We ran r2SCAN on Mo2RhNi in Pmmn (+0.75% biaxial strain in the (001) plane) and found that its computed energy band gap is 0.0 eV. When Al7N3Sb2As2 in P1 (on the lattice of Ga7N3Sb2As2) is calculated with PBEsol, the computed energy band gap is 0.7 eV. We ran r2SCAN on intermetallic YbCoIn₅ in P4/mmm (remark: 4f levels left out) and found that its computed energy band gap is 0.0 eV. Measurements on it find a band gap of 0 eV (a metal, no gap). When Ag₂CdSiS₂Se₂ in C2 (-1.6% [010] uniaxial strain) is calculated with B3LYP, the computed energy band gap is 2.0 eV. We ran WC on ordered Hf₀.₂₅Ti₀.₇₅O₂ in P422 and found that its computed energy band gap is 2.2 eV. When Cd₂OSe in I4̄2d (4 GPa) is calculated with revM06, the computed energy band gap is 2.4 eV. We ran r²SCAN+D3(BJ) on C₈H₆N₂S₆ in P2₁/c (0.5 GPa) and found that its computed energy band gap is 0.6 eV. We ran rVV10 on C₄Cl₂F₆Te in C2/c and found that its computed energy band gap is 2.7 eV. When Ga6AlAs6Sb in R3m is calculated with HSE06, the computed energy band gap is 0.5 eV. When Zn6Si2NF in Fm-3m is calculated with LAK, the computed energy band gap is 0.0 eV. When the silver thallium gallium telluride Ag₃TlGa₂Te₆ in I4̄ is calculated with LDA, the computed energy band gap is 0.0 eV. When ordered Mg₀.₅Zn₀.₅S in Pmc2₁ (-2.4% [010] uniaxial strain) is calculated with M05-2X, the computed energy band gap is 6.0 eV.